Calculated properties

Q: What does HSE06 give for Pb5SnTe7Zn (R3m, No. 160)?
A: The theoretical band gap is 0.64 eV.

In the lab, AgCNS (C2/c) shows a band gap of 3.4 eV (powder, nanostructure, diffuse reflectance).
Q: What does DD-RSH-CAM give for orthorhombic AgCNS (Pnnm) (+2% uniaxial strain along [001])?
A: The theoretical band gap is 4.78 eV.

Experiment gives unstrained SZn (6H, P63mc) a band gap of 3.84 eV.
Q: What does HSE06 give for 6H-SZn (P6_3mc, No. 186) (uniaxially strained by -3% along [11-20]) (remark: doubtful: the cell may not be fully relaxed)?
A: The theoretical band gap is 3.22 eV.

Q: What does HSE06 give for BeHgPbSe3 (Cm, No. 8)?
A: The theoretical band gap is 1.74 eV.

Q: What does HSE06 give for CeNiAlSi3 (Cmcm) (remark: doubtful: it relaxed to a cell whose proportions differ from the given one's by over 8%)?
A: The theoretical band gap is 0.00 eV.

Task: estimate the HSE06 result for Bi2SSb (R-3m, No. 166).
Answer: theoretical band gap 0.00 eV

Task: estimate the PBEsol result for H6NaPrRu (P4/nmm, No. 129).
Answer: theoretical band gap 0.00 eV

Task: estimate the HSE06 result for ordered Mg0.25Hg0.75S (R3m, No. 160).
Answer: theoretical band gap 0.97 eV

Task: estimate the HSE06 result for CaGe2O5 (P-1) (-0.75% biaxial strain in the (001) plane).
Answer: theoretical band gap 4.72 eV

Task: estimate the GW (G₀W₀@HSE06) result for AgIrS2 (P-3m1, No. 164).
Answer: theoretical band gap 1.32 eV

Q: What does LDA give for CoNi3Se4 (P-43m) (-1.5% biaxial strain in the (110) plane, other dimensions held)?
A: The theoretical band gap is 0.00 eV.

Q: What does DD-RSH-CAM give for I4KSb (C2/m, No. 12) (+1.5% (100) biaxial strain)?
A: The theoretical band gap is 2.49 eV.

Task: estimate the HSE12 result for As2O9S2 (P2_1/c, No. 14) (under an applied pressure of 0.5 GPa).
Answer: theoretical band gap 6.44 eV

Task: estimate the HSE06 result for AgLuS2 (I4_1md, No. 109) (under an applied pressure of 6 GPa).
Answer: theoretical band gap 1.94 eV

Q: What does PBEsol give for I6K2Sn (P4/mnc, No. 128)?
A: The theoretical band gap is 0.70 eV.

Q: What does HSE06 give for InGa3PNAs2 (Pmm2)?
A: The theoretical band gap is 0.52 eV.

Task: estimate the HSE06 result for Al2GeSe (I-42d, No. 122).
Answer: theoretical band gap 1.84 eV

Q: What does vdW-DF-cx give for AgIn5 (Cmmm) (-1.6% biaxial strain in the (100) plane)?
A: The theoretical band gap is 0.00 eV.

Q: What does HSE06+D3(BJ) give for Pt3S3Se5Sn (Pm, No. 6) (+1% (001) biaxial strain)?
A: The theoretical band gap is 0.66 eV.

Task: estimate the r2SCAN+D3(BJ) result for ordered Ga0.875Al0.125Se0.625S0.375 (P3m1, No. 156) (shear strain of +6.75% between the [1-100] and [11-20] directions).
Answer: theoretical band gap 1.30 eV

Q: What does evGW@r2SCAN give for Al2AsIn4P3Sb2 (R3, No. 146) (-0.75% (10-10) biaxial strain)?
A: The theoretical band gap is 0.51 eV.

Task: estimate the PBEsol result for Ag3OPS3 (Cm, No. 8) (using the Ag3POSe3 cell parameters).
Answer: theoretical band gap 0.71 eV

Task: estimate the PBEsol+DMFT result for Ni3S (C2/m, No. 12) (under an applied pressure of 5 GPa).
Answer: theoretical band gap 0.00 eV

Task: estimate the HSE06 result for ordered Ba0.5Sr0.5GaH5 (Imm2, No. 44).
Answer: theoretical band gap 4.05 eV